Simulation summary

We ran BLYP on IrPd5GeSi2 in No. 38 and found that its formation energy is -0.43 eV per atom.
We ran DFT-PBEsol on β-PbO2 in No. 136 and found that its atomic volume is 14.2 Å^3/atom. In experiments on it, the volume is 13.88 Å³/atom (diffraction).
When SiTiN in No. 31 is calculated with LAK, the magnetization M is 0.32 μB per atom.
We ran PET-OMat-S (machine-learned potential) on InGa2As2Bi in No. 156 (remark: without LO-TO splitting) and found that its maximum zone-center phonon frequency (no LO-TO splitting) is 225 1/cm.
We ran DFT-PBEsol on wurtzite CdTe in No. 186 and found that its bulk modulus B is 42 GPa. When CdTe (zincblende, F-43m) is measured, the bulk modulus is 42.4 GPa.
We ran DFT-PBE on Ga2CoTa3C in No. 227 and found that its formation energy is -0.50 eV per atom.
When Ba2Cs2Cl3Br3 in No. 115 (on the lattice of Cs2Pb2Cl3Br3) is calculated with HSE06@PBE, the calculated E_g is 5.32 eV.
When Ta2AsP in Imm2 (+0.5% uniaxial strain along [010]) is calculated with RPBE, the calculated E_g is 0.00 eV.
When CsCl-type MgPd in Pm-3m is calculated with DFT-PBE, the atomic volume is 16.2 Å^3/atom. Experimentally, MgPd (Pm-3m) has a volume of 15.78 Å³/atom (diffraction).
When Ti2ZrBa3O9 in No. 25 (+3.38% shear strain between [100] and [010]) is calculated with DFT-r2SCAN (remark: doubtful: the cell may not be fully relaxed), the mean nearest-neighbour (NN) spacing is 2.119 Å, the distance from oxygen to the closest atom in its first coordination shell is 1.830 Å and the maximum first-shell bond length around oxygen is 2.140 Å.
When Zn3HgCdS5 in No. 160 is calculated with Stillinger-Weber (force field), the atomic volume is 21.7 Å^3/atom.
We ran LAK on Li2HOCl in No. 62 (remark: doubtful) and found that its directionally averaged hole effective mass (harmonic mean) is 3.961 m₀.
We ran PBEsol+D3 on Si2N2O in Cmc21 (at 4 GPa) and found that its calculated E_g is 5.26 eV.
When Ge5C3 in No. 215 is calculated with DFT-r2SCAN (remark: without LO-TO splitting), the maximum zone-center phonon frequency (no LO-TO splitting) is 616 1/cm.
When In8CdAu in No. 21 is calculated with PW91, the atomic volume is 27.0 Å^3/atom.
We ran PET-OMat-S (machine-learned potential) on CrTiN in No. 156 and found that its bulk modulus B is 193 GPa.
When Co5Ni3Si2Ge2 in Pmm2 is calculated with AM05, the magnetization M is 0.04 μB per atom.
We ran PBE0@PBE on LaYAl2O6 in I-42m (+2% biaxial strain in the (100) plane) and found that its calculated E_g is 5.98 eV.
When CuH in No. 186 (-1% biaxial strain in the (10-10) plane) is calculated with CHGNet 0.3.0 (machine-learned potential), the atomic volume is 8.0 Å^3/atom. In the lab, unstrained CuH (P63mc) shows a volume of 8.36 Å³/atom (diffraction).
We ran revPBE+D3(BJ) on Cu2La in No. 191 and found that its density of states within about 0.2 eV of the Fermi energy is 0.607 states/eV per atom and its average Fermi velocity is 5.360 10⁵ m/s.
When AlGaInSb3 in No. 156 is calculated with DFT (LDA), the atomic volume is 29.9 Å^3/atom.
We ran GW (G0W0@PBE) on HfBaO2S in No. 123 and found that its calculated E_g is 3.06 eV.
We ran DFT (LDA) on Ga4N3P in No. 44 and found that its calculated E_g is 0.21 eV.
When ZnMg2O3 in No. 71 (+4.5% biaxial strain in the (001) plane, other dimensions held) is calculated with DFT-PBEsol, the lowest optical-branch frequency at the BZ center (negative for an imaginary mode) is 134.3 1/cm, the average high-frequency dielectric constant is 4.003 and the directionally averaged long-wavelength refractive index is 2.001.